{"compound": "trigonal Pb3S2Se", "space_group": "P-3m1, trigonal", "system": "(11-20) face, 6.3 Å thick film", "method": "DFT-PBEsol", "vacuum work function [eV]": 4.24}
{"compound": "trigonal Zr3Ta3Al2C4", "space_group": "P-3m1, trigonal", "method": "LAK", "DOS near EF (about ±0.4 eV) [states/eV per atom]": 0.284}
{"compound": "wurtzite zinc monoxide", "system": "neutral oxygen vacancy, supercell size: 36 atoms", "method": "DFT-PBE", "average outward breathing displacement of the defect's nearest neighbours [Å]": -0.184, "maximum atomic displacement in the host lattice [Å]": 0.216}
{"compound": "cubic ordered NaZn0.5Hg0.5H3", "space_group": "Fm-3m, cubic", "method": "DFT-PBE", "calculated band gap [eV]": 0.00}
{"compound": "marcasite-type osmium diantimonide", "system": "(100) face, 14.9 Å thick film", "method": "DFT-PBEsol", "vacuum work function [eV]": 4.57}
{"compound": "MgCdPbO4", "space_group": "Imma", "method": "DFT-r2SCAN", "remark": "doubtful: it includes the strain energy of another functional's geometry", "heat of formation [eV atom⁻¹]": -1.61}
{"compound": "tetragonal ThGaSi", "space_group": "I-4m2, tetragonal", "system": "(100) face, 8.3 Å thick film", "method": "DFT-r2SCAN", "mean nearest-neighbour distance [Å]": 2.643, "film thickness measured between the outermost atomic centers [Å]": 6.920, "shortest interatomic contact [Å]": 2.355}
{"compound": "hexagonal germanium(IV) oxide", "method": "DFT-r2SCAN", "single-crystal elastic constant C44 [GPa]": 34.64, "isotropic Poisson ratio (VRH)": 0.230, "longitudinal wave speed cL in a polycrystal [km/s]": 4.270, "transverse sound velocity vt of the polycrystalline aggregate [km/s]": 2.528, "ΘD (elastic) [K]": 349.4, "measured": "C44 = 38.6 GPa (single crystal, Brillouin scattering), longitudinal speed of sound = 4.1 km/s (α-quartz, polycrystal), transverse speed of sound = 2.55 km/s (α-quartz, polycrystal); GeO2 (amorphous): Poisson's ratio = 0.21; GeO2 (tetragonal, P42/mnm): Debye temperature = 870 K"}
{"compound": "hexagonal ordered InTe0.5Se0.5", "space_group": "P6_3mc, hexagonal", "method": "r2SCAN+D3(BJ)", "lattice parameter a [Å]": 4.172, "cell parameter along the c axis [Å]": 17.42, "mass density [g/cm³]": 5.517, "mean nearest-neighbour distance [Å]": 2.742, "average layer-to-layer distance [Å]": 8.709}
{"compound": "trigonal Mg3Cd3SeTe5", "space_group": "P3m1, trigonal", "system": "neutral cadmium vacancy (site 2 of 3), supercell size: 36 atoms", "method": "rev-vdW-DF2", "remark": "doubtful", "net spin magnetization integrated over the cell [μ_B]": 0.358, "highest spin moment of any atom [μ_B]": 0.047}
{"compound": "trigonal KNaPb7", "space_group": "P3m1, trigonal", "method": "DFT-PBE", "atomic volume [Å³ per atom]": 35.9}
{"compound": "trigonal ordered MoS0.5SeTe0.5", "space_group": "P3m1, trigonal", "system": "neutral selenium on the tellurium site, pure-element reservoirs, 24-atom supercell", "method": "MACE-MPA-0+D3(BJ) (machine-learned potential)", "defect formation energy [eV]": -0.84}
{"compound": "GaAlPAs", "space_group": "P3m1", "system": "In substituting for Ga (next to 3 As and 1 P), 1 in 8", "method": "r2SCAN+D3(BJ)", "remark": "doubtful: it includes the strain energy of another functional's geometry", "ΔE_sub [eV]": 0.51}
{"compound": "tetragonal Cu2Zn", "space_group": "I4/mmm, tetragonal", "system": "neutral oxygen at an interstitial site, pure-element reservoirs, 27-atom supercell", "method": "MACE-MPA-0 (machine-learned potential)", "defect formation energy [eV]": -0.35}
{"compound": "tetragonal stannic selenide", "space_group": "I-42d, tetragonal", "system": "(110) face, 13.4 Å thick film", "method": "DFT-PBE", "surface energy per unit area [J/m^2]": 0.41}
{"compound": "tetragonal ordered Al0.25In0.25Ga0.5Sb", "space_group": "P-42m, tetragonal", "method": "DFT-r2SCAN", "harmonic average of the effective mass of holes over crystal directions [m0]": 0.088, "ΔH_mix relative to Al3InSb4 (P-43m) and InGa3Sb4 (P-43m) [meV atom⁻¹]": 1.993}
{"compound": "rhombohedral ordered LiCd0.5Zn0.5P", "space_group": "R3m, rhombohedral", "method": "DFT-PBE", "calculated band gap [eV]": 0.88}
{"compound": "orthorhombic sodium aluminum dioxide", "space_group": "Pna2_1, orthorhombic", "system": "(010) face, 3.5 Å thick film", "method": "DFT-PBE", "mean nearest-neighbour distance [Å]": 1.843, "film thickness measured between the outermost atomic centers [Å]": 2.142, "shortest interatomic contact [Å]": 1.680}
{"compound": "BaMn2P2", "system": "(101) film, about 11 Å thick, with Sb for the outermost P", "method": "DFT-r2SCAN", "DOS near EF (about ±0.2 eV) [states/eV per atom]": 0.595, "degree of spin polarisation around EF [%]": -17.02, "highest spin moment of any atom [μ_B]": 3.160}
{"compound": "cubic Cs2KAgF6", "space_group": "Fm-3m, cubic", "system": "rubidium-for-potassium substitution, 1 of 4 replaced", "method": "DFT-PBEsol", "lattice parameter a [Å]": 9.207, "avg. dopant–NN distance (6 neighbors) [Å]": 2.581, "atomic volume change ΔΩ/Ω0 [%]": 1.355}
{"compound": "SnSb", "space_group": "I-4m2", "method": "DFT-PBEsol", "lattice parameter a [Å]": 5.948, "cell parameter along the c axis [Å]": 3.134, "mass density [g/cm³]": 7.203, "mean nearest-neighbour distance [Å]": 3.076, "shortest interatomic contact [Å]": 3.076, "measured": "SnSb (B1, Fm-3m): density = 6.94 g/cm³"}
{"compound": "hexagonal LaYCl6", "space_group": "P-6, hexagonal", "method": "DFT-PBE", "mass density [g/cm³]": 3.531, "mean nearest-neighbour distance [Å]": 2.877, "lattice parameter a [Å]": 7.548, "cell parameter along the c axis [Å]": 4.198, "La–neighbour distance averaged over the 9 closest atoms [Å]": 2.953, "Y–neighbour distance averaged over the 9 closest atoms [Å]": 2.871}
{"compound": "monoclinic Ta2Nb3TiC6", "space_group": "Pm, monoclinic", "system": "chlorine-for-carbon substitution (next to 1 Nb, 4 Ta and 1 Ti), x_Cl = 8.33%", "method": "r2SCAN+rVV10", "DOS near EF (about ±0.4 eV) [states/eV per atom]": 0.303}
{"compound": "trigonal BaSrHgAs2", "space_group": "P3m1, trigonal", "system": "(11-20) face, 4.6 Å thick film", "method": "DFT-PBEsol", "EA [eV]": 3.22}
{"compound": "orthorhombic HfSnS4", "space_group": "Imma, orthorhombic", "method": "optB88-vdW", "harmonic average of the effective mass of holes over crystal directions [m0]": 0.722}
{"compound": "Al2AsP", "space_group": "P-4m2", "system": "neutral As-on-P antisite, 32-atom cell", "method": "DFT-PBE", "calculated widest gap in the density of states around EF [eV]": 1.287, "calculated ε(lowest unoccupied) − ε(highest occupied) [eV]": 1.287}
{"compound": "tetragonal ordered Si0.5Ge0.5O2", "space_group": "I4_1md, tetragonal", "system": "(110) face, 8.6 Å thick film", "method": "DFT-r2SCAN", "surface energy per unit area [J/m^2]": 1.22}
{"compound": "orthorhombic ordered Sc0.8In0.2N", "space_group": "Immm, orthorhombic", "system": "(010) face, 6.8 Å thick film", "method": "DFT-r2SCAN", "VBM depth below vacuum [eV]": 3.92}
{"compound": "fluorite-type Al2Cu", "space_group": "Fm-3m, cubic", "method": "DFT-PBEsol", "lattice parameter a [Å]": 5.721}
{"compound": "hexagonal WSeTe", "space_group": "P6_3mc, hexagonal", "method": "DFT-HSE06", "calculated minimum direct energy gap [eV]": 1.920}
{"compound": "monoclinic HfZrVTiO8", "space_group": "Pm, monoclinic", "method": "MACE-MPA-0 (machine-learned potential)", "compression modulus [GPa]": 88}
{"compound": "scheelite-type LuVO4", "space_group": "I41/a", "system": "(001) surface, 5.5 Å film", "method": "DFT-PBEsol", "mean nearest-neighbour distance [Å]": 1.794, "film thickness measured between the outermost atomic centers [Å]": 4.516, "shortest interatomic contact [Å]": 1.691}